Simulation summary

[r2SCAN] As5 Hf2 P1 Y4 (Cm), +1.2% uniaxial strain along [010]: volume per atom = 22.5 Å^3/atom
[GW (G₀W₀@PBE)] bcc elemental antimony, at 2 GPa: density of electronic states g(E) within roughly 0.2 eV on either side of the Fermi level = 0.589 states/eV per atom, mean carrier speed at the Fermi energy = 14.96 10⁵ m/s
[EAM (force field)] Ag1 Al4 Cu2 (R-3m), at 4 GPa: volume per atom = 14.9 Å^3/atom
[r2SCAN] Al3 Ni1 Y3 Zn2 (P-62m), +1% uniaxial strain along [0001]: average lateral strain = -0.411 %
[SevenNet-0 (machine-learned potential)] Co6 Sc4 Ta1 Ti1 (I4/mmm): formation energy from the elements = -0.41 eV per atom
[optB88-vdW] B4 Nb3 (Immm): density of electronic states g(E) within roughly 0.2 eV on either side of the Fermi level = 0.297 states/eV per atom
[r2SCAN+rVV10] Zr2Mo2CrC5 (R3m): computed band gap E_g = 0.00 eV
[PBEsol] marcasite FeS2 (Pnnm), +2.4% uniaxial strain along [010]: m_e* = 1.47 mₑ
[LAK] Cu1 P1 Pt1 Te2 (Cmc2_1): density of electronic states g(E) within roughly 0.2 eV on either side of the Fermi level = 0.189 states/eV per atom
[PBEsol+D3] sulfur(IV) oxide (Aea2), at 2 GPa: volume per atom = 13.5 Å^3/atom; vs expt.: SO2 (Aea2) at ambient pressure: volume 18.45 Å³/atom (143 K, diffraction)
[SevenNet-l3i5 (machine-learned potential)] Ca3 O3 Se4 Ta2 (P6_3), on the lattice of Ca3Ta2O3S4: bulk elastic modulus = 74 GPa
[LDA] As2 Au1 La1 Zn1 (P3m1) (remark: doubtful: it includes the strain energy of another functional's geometry): formation energy from the elements = -0.67 eV per atom
[DD-r2SCANH] C6H4F4Cl2N2 (P-1): computed band gap E_g = 7.30 eV
[SCAN+rVV10] neptunium disilicide (C2/c): density of electronic states g(E) within roughly 0.4 eV on either side of the Fermi level = 1.788 states/eV per atom, largest on-site spin moment = 3.903 Bohr magnetons
[HISS] Al4 Co1 Pt1 Rh2 (R-3m), -1% biaxial strain in the (0001) plane: density of electronic states g(E) within roughly 0.2 eV on either side of the Fermi level = 0.130 states/eV per atom, spin polarization near E_F = 28.31 %, largest on-site spin moment = 1.669 Bohr magnetons
[r2SCAN] Co4Ni2Pd3 (Immm), on the lattice of Ir4Ni2Pd3: average nearest-neighbor distance ⟨d_NN⟩ = 2.555 Å, average distance from the Co site to its 12 nearest neighbors = 2.679 Å
[CHGNet 0.3.0 (machine-learned potential)] PdPt3In4 (Im-3m), -0.75% uniaxial strain along [110]: elastic strain energy = -0.017 meV atom⁻¹, axial stress under uniaxial loading (tensile positive) = 0.157 GPa
[revTPSS] calcium magnesium dioxide (Pmmn): direction-averaged hole mass m_h (harmonic mean) = 0.879 mₑ
[PBEsol] Mo2 Si4 Ta1 Ti1 (Pmm2), +1.2% biaxial strain in the (100) plane: volume per atom = 14.8 Å^3/atom
[TASK] P1 Se1 U1 (P4/nmm): net spin moment = 0.80 Bohr magnetons per atom; vs expt.: P1 Se1 U1 (I4/mmm): saturation moment per atom 0.3433 μB (5 K, spontaneous moment from easy-axis magnetisation)
[r2SCAN] Ba2 In7 Sn1 (P-4m2): density of electronic states g(E) within roughly 0.2 eV on either side of the Fermi level = 0.264 states/eV per atom
[PBEsol] CaLaAuSSe2 (Cmcm): formation energy from the elements = -1.51 eV per atom
[r2SCAN] Au1 La1 Te2 (R-3m): density ρ = 7.934 g/cc, average nearest-neighbor distance ⟨d_NN⟩ = 3.115 Å, a-axis length = 4.634 Å, unit cell dimension c = 19.95 Å, average distance from the La site to its 6 nearest neighbors = 3.227 Å
[r2SCAN] Mn3Ag2 (I4/mmm): density of electronic states g(E) within roughly 0.2 eV on either side of the Fermi level = 0.601 states/eV per atom, spin polarization near E_F = -54.16 %, Hill-averaged shear modulus G_H = 36.04 GPa, Young's modulus E in the Hill approximation = 94.49 GPa, C11 = 181.9 GPa, C12 = 13.34 GPa